Benchmark for Gd4Si2O7S3 (I41/amd)

Density
- calculated, r2SCAN: 6.19 g/cm³
- lab: 6.21 g/cm³ (calculated from X-ray cell)

Volume
- calculated, r2SCAN: 14.98 Å³/atom
- lab: 14.93 Å³/atom (diffraction)